First-principles data

| crystal | space group | system | functional | result | experimental value |
|---|---|---|---|---|---|
| CsAlO2 | Fd-3m | - | r2SCAN+rVV10 | ΔHf -2.84 eV atom⁻¹ | - |
| Ti3Se4 | P63/m | (11-20) surface, slab: large | RPBE | RPBE adsorption energy of H -0.54 eV; RPBE adsorption energy of N -1.23 eV; hydrogen adsorption energy minus nitrogen adsorption energy calculated with the RPBE functional 0.69 eV | - |
| SnCa3Te4 | R-3m | - | r2SCAN | volume per atom 32.7 Å^3/atom | - |
| AlAs | - | - | the study of doping limits (r2SCAN+rVV10, against HSE06's band edges) | upper limit of the Fermi level under n-type doping, measured down from the CBM -0.56 eV; p-type doping limit above the VBM -0.34 eV; lesser of the p-type doping limit above EV and the n-type doping limit below EC -0.56 eV | - |
| Fe6Ta7 | R-3m | - | r2SCAN | shear modulus G 97 GPa; modulus of elasticity in tension 251 GPa | Young's modulus 257 GPa (nanoindentation) |
| HfGe | Pnma | - | PBEsol | K0 140 GPa | - |
| In3AgAs2Te2 | P-4m2 | - | r2SCAN+rVV10 | K0 52 GPa | - |
| NiPt7 | Fm-3m | (331) surface | r2SCAN | surface energy γ 1.94 J m⁻² | - |
| Sc5Rh2Al4 | Pbam | - | r2SCAN | crystal density 4.38 g/cm^3; ΔE vs. competing phases 31 meV/atom; E_coh 4.85 eV atom⁻¹; DOS at EF 0.48 per eV per atom | - |
| MgTa2O6 | P42/mnm | - | NEVPT2 | position of the ³T_2(³F) band of Ni²⁺ 0.953 eV; Ni²⁺ ³A_2 → ³T_1(F) transition energy 1.63 eV; energy of the ³T_1(³P) absorption band of Ni²⁺ 3.27 eV | - |
| ordered Hf0.25Zr0.75N | R-3m | - | PBEsol | calculated energy gap 0.00 eV | - |
| GaInZnO4 (1 1 0) surface | Imma | - | r2SCAN | IP 5.97 eV | - |
| Hf3BN2 | Cmcm | - | r2SCAN | mean surface energy of the equilibrium morphology 1.76 J m⁻²; dominant facet family's share of the equilibrium crystal shape (ECS) area 58.1 %; Wulff shape flatness 1.31; elongation ratio of the Wulff shape 1.02; energy of formation of a 5 nm nanocrystal -1.340 eV atom⁻¹ | - |
| Ga2NiDy (0 1 0) surface | Cmcm | - | RPBE | RPBE adsorption energy of H -0.23 eV; RPBE adsorption energy of S -2.11 eV; hydrogen adsorption energy minus sulfur adsorption energy calculated with the RPBE functional 1.88 eV | - |
| AgYSi | P-62m | - | r2SCAN | calculated energy gap 0.00 eV | - |
| rock-salt BaTe | Fm-3m | - | r2SCAN+rVV10 | shear modulus G 19 GPa; modulus of elasticity in tension 47 GPa | - |